Calculated properties

Experimentally, FeAl (Pm-3m) has a volume of 12.32 Å³/atom (diffraction). At the HSE06+D3 level, CsCl-type iron monoaluminide shows a volume of 12.8 A^3/atom. At the HSE06 level, monoclinic Bi2CdS4 [C2/m, no. 12] shows a volume of 25.5 A^3/atom. In experiments on CaCO3 (R-3c), the volume is 12.26 Å³/atom (diffraction). At the BLYP level, calcite CaCO3 [R-3c] shows a volume of 13.0 A^3/atom. Experimentally, Ga2Se3 (Cc) has a volume of 24.56 Å³/atom (diffraction). At the vdW-DF3-opt2 level, beta-gallium(III) selenide [Cc, no. 9] shows a volume of 24.9 A^3/atom. Measurements on KPb2Cl5 (P21/c) find a volume of 27.44 Å³/atom (diffraction). At the r2SCAN-L level, monoclinic potassium lead chloride (KPb2Cl5) [P21/c, no. 14] (remark: it relaxed far from the starting structure) shows a volume of 27.6 A^3/atom. In the lab, ReCl3 (R-3m) shows a volume of 26.13 Å³/atom (diffraction). According to optB88-vdW, rhombohedral rhenium trichloride (ReCl3) [R-3m, no. 166] has a volume of 25.6 A^3/atom. At the revPBE+D3 level, BiTeI [P3m1] shows a volume of 36.2 A^3/atom. In experiments on Ca3Al2Si3O12 (Ia-3d), the volume is 10.41 Å³/atom (348 K, diffraction). According to HSEsol, cubic Ca3Al2Si3O12 [Ia-3d, no. 230] has a volume of 10.2 A^3/atom.